Q: What does LDA give for HfSiO4 [F-43m] (+1% biaxial strain in the (111) plane) (remark: doubtful)?
A: The hole mass (harmonic mean over directions) is 1.929 m_e.

Q: What does PBE give for ScInO3 [R3c]?
A: The density is 5.490 g/cm³, the mean distance to the nearest neighbour is 2.091 Å, the lattice constant a is 5.459 Å, the lattice constant c is 14.61 Å and the mean distance from the Sc site to its 6 nearest neighbours is 2.147 Å.

In experiments on FeNi3 (Pm-3m), the C12 is 148 GPa (298 K), the C44 is 124 GPa (298 K) and the ordered moment is 2.97 μB (Cu3Au type, for Fe, ordered, neutron diffraction).
Task: estimate the PBE result for awaruite (FeNi3).
Answer: elastic constant C12 154.2 GPa, elastic constant C44 128.7 GPa, largest spin moment on one atom 2.895 μB, Poisson's ratio (Hill average) 0.290, longitudinal speed of sound in a polycrystal 6.091 km/s and transverse speed of sound in a polycrystal 3.313 km/s

As measured, SiC (F-43m) has a volume of 10.35 Å³/atom (diffraction).
Task: estimate the optB88-vdW result for 3C-SiC.
Answer: volume 10.5 Å³ per atom

Task: estimate the r²SCAN result for Al2Ga6TeSe7 [P3m1] (at p = 4 GPa).
Answer: theoretical band gap 0.52 eV

Task: estimate the PBEsol result for Al2GaP2As [P3m1].
Answer: theoretical band gap 1.09 eV

Task: estimate the PBEsol result for ZnMgSe2 [Cm] (+1.2% uniaxial strain parallel to [001]).
Answer: hole mass (harmonic mean over directions) 0.357 m_e, energy relative to the unstrained cell 0.565 meV/atom and uniaxial stress, positive in tension 0.663 GPa

Q: What does HSE06@PBE give for Al2InN3 [Cm] (+1.6% (100) biaxial strain)?
A: The theoretical band gap is 2.75 eV.